{"formula": "ZrTi2W3N6", "sg": "P3m1", "xc": "rev-vdW-DF2", "theoretical E_gap [eV]": 0.0}
{"formula": "S4 Sn1 Ti1", "case": "ultrathin sheet", "xc": "PBEsol", "DOS within ~0.2 eV of E_F [states/eV per atom]": 0.130}
{"formula": "boron phosphide (BP)", "sg": "Fmm2", "xc": "LDA", "atomic volume [A^3/atom]": 16, "measured": "BP (F-43m): volume = 11.68 Å³/atom (diffraction)"}
{"formula": "Eu1 Ga10 Os2", "sg": "Cmcm", "xc": "PBE+U", "atomic volume [A^3/atom]": 17}
{"formula": "CdMg4O5", "sg": "I-4m2", "case": "-2.4% biaxial strain in the (001) plane, other dimensions held", "xc": "PET-OMat-S (machine-learned potential)", "E_strained − E_unstrained [meV per atom]": 11.36, "average of the two in-plane principal stresses (tension taken as positive) [GPa]": -6.064}
{"formula": "ordered PdSe0.75S1.25", "sg": "R3", "case": "under biaxial strain of -0.8% in the (0001) plane", "xc": "r2SCAN", "atomic volume [A^3/atom]": 18}
{"formula": "Mo1 Nb1 S8 W2", "sg": "P3m1", "case": "(0001) plane strained biaxially by +1.6%, remaining dimensions unchanged", "xc": "GFN1-xTB (tight binding)", "theoretical E_gap [eV]": 0.0}
{"formula": "tungsten sulfoselenide (WSeS)", "case": "ultrathin sheet, uniaxial strain of +1.5% parallel to the shortest primitive vector", "xc": "LAK", "remark": "doubtful", "valence band maximum below the vacuum level [eV]": 5.4}
{"formula": "Bi2 In1 Sb3 Te9", "case": "ultrathin sheet", "xc": "HSE06@PBE", "remark": "doubtful", "valence band maximum below the vacuum level [eV]": 5.2}
{"formula": "CdBe4SSe4", "sg": "Imm2", "xc": "PBEsol", "compression modulus [GPa]": 75}
{"formula": "K1 Nb1 O6 Sr1 Zr1", "sg": "F-43m", "xc": "optB88-vdW", "theoretical E_gap [eV]": 2.2}
{"formula": "Mo2 Se8 Ta1 W1", "sg": "Pmm2", "xc": "PBE", "remark": "doubtful", "DOS within ~0.4 eV of E_F [states/eV per atom]": 0.273}
{"formula": "wurtzite GaN", "sg": "P63mc", "case": "+1.5% biaxial strain in the (0001) plane", "xc": "HSE06@PBE", "theoretical lowest direct band-gap energy E_dir [eV]": 3.005, "measured": "unstrained GaN (wurtzite, P63mc): band gap = 3.4 eV (optical)"}
{"formula": "GeHf2N4", "sg": "Pm", "xc": "PET-OMat-S (machine-learned potential)", "softest optical mode frequency at q = 0 (negative if unstable) [1/cm]": -125.5}
{"formula": "Co3 Cu3 Ni2", "sg": "P-6m2", "case": "same cell size and shape as Ni2Cu3Al3", "xc": "PBE", "avg. NN distance r_NN [Å]": 2.378, "average Co-site bond length (first coordination sphere) [Å]": 2.574}
{"formula": "C1 Si6 Sn1", "sg": "P-42m", "case": "under biaxial strain of -1% in the (001) plane", "xc": "PBE", "a-axis length [Å]": 5.324, "cell length c [Å]": 5.300, "mass density [g/cc]": 3.308, "avg. NN distance r_NN [Å]": 2.167, "minimum distance from Si to its nearest neighbors [Å]": 2.019, "distance from silicon to the furthest atom in its first coordination sphere [Å]": 2.368}
{"formula": "Ba2FeNbO6", "sg": "P4/mmm", "case": "+3.6% uniaxial strain along [001]", "xc": "HSE03", "remark": "not the ground state", "maximum local spin moment [μ_B]": 4.223}
{"formula": "Ag3 Cu3 Sn2", "sg": "Pm", "case": "-1% strain applied along the [001] axis", "xc": "PBEsol", "DOS within ~0.2 eV of E_F [states/eV per atom]": 0.252, "E_strained − E_unstrained [meV per atom]": 0.213, "axial stress under uniaxial loading (tensile positive) [GPa]": -0.371}
{"formula": "Mn3 Re1 Zn4", "sg": "P4/mmm", "xc": "PBEsol", "a-axis length [Å]": 6.186, "cell length c [Å]": 2.753, "mass density [g/cc]": 9.655, "avg. NN distance r_NN [Å]": 2.560}
{"formula": "ordered Sn0.5Ge0.25Si0.25O2", "sg": "C2/m", "xc": "r2SCAN", "atomic volume [A^3/atom]": 10}
{"formula": "TiGe", "sg": "P63/mmc", "xc": "PET-MAD-S 1.6 (machine-learned potential)", "enthalpy of formation [eV atom⁻¹]": -0.2}
{"formula": "Bi3SbS6", "sg": "R3m", "xc": "PBE0", "theoretical lowest direct band-gap energy E_dir [eV]": 1.503}
{"formula": "Ga5P2As3", "sg": "R3m", "xc": "PBE", "theoretical E_gap [eV]": 0.5, "measured": "GaAs0.6P0.4 (alloy, F-43m): band gap = 1.91 eV (300 K)"}
{"formula": "PbSi3Ge4", "sg": "P-4m2", "xc": "MACE-MPA-0 (machine-learned potential)", "G_H [GPa]": 25.13, "isotropic Young's modulus in the Voigt–Reuss–Hill (VRH) scheme [GPa]": 65.73, "c11 [GPa]": 100.3, "c12 [GPa]": 30.31, "c13 [GPa]": 43.69, "c33 [GPa]": 78.18}